Computed values

## Si(OH)F3 (Pc)
r2SCAN+rVV10 results
volume: 9.2 Å³ per atom

## CaBiBr2 (R-3m)
HSE06 with spin-orbit coupling results
band gap by HSE06 with spin-orbit coupling: 0.61 eV
topological band gap by HSE06: 0.61 eV

## PbPoB2O6 (No. 148)
r2SCAN results
mean electron effective mass: 0.90 electron masses

## half-Heusler MgCuBi (F-43m)
r2SCAN+rVV10, for the best-conducting or the mean polarisation results
energy of the lowest plasmon for the best-conducting or the mean polarisation: 0.65 eV

## Ca4AsCl5 (No. 164)
HSE06 results
theoretical least direct gap: 3.10 eV

## SrRa2I6 (No. 189)
r2SCAN+rVV10 results
net magnetic moment: 0.00 μB per atom

## Fe3N (triiron nitride) (No. 20)
r2SCAN results
net magnetic moment: 0.00 μB per atom
experiment: Fe3N (P6322): saturation moment per atom 1.5 μB (spontaneous magnetisation)

## CuNaS (No. 62)
HSE06 results
theoretical band gap: 1.74 eV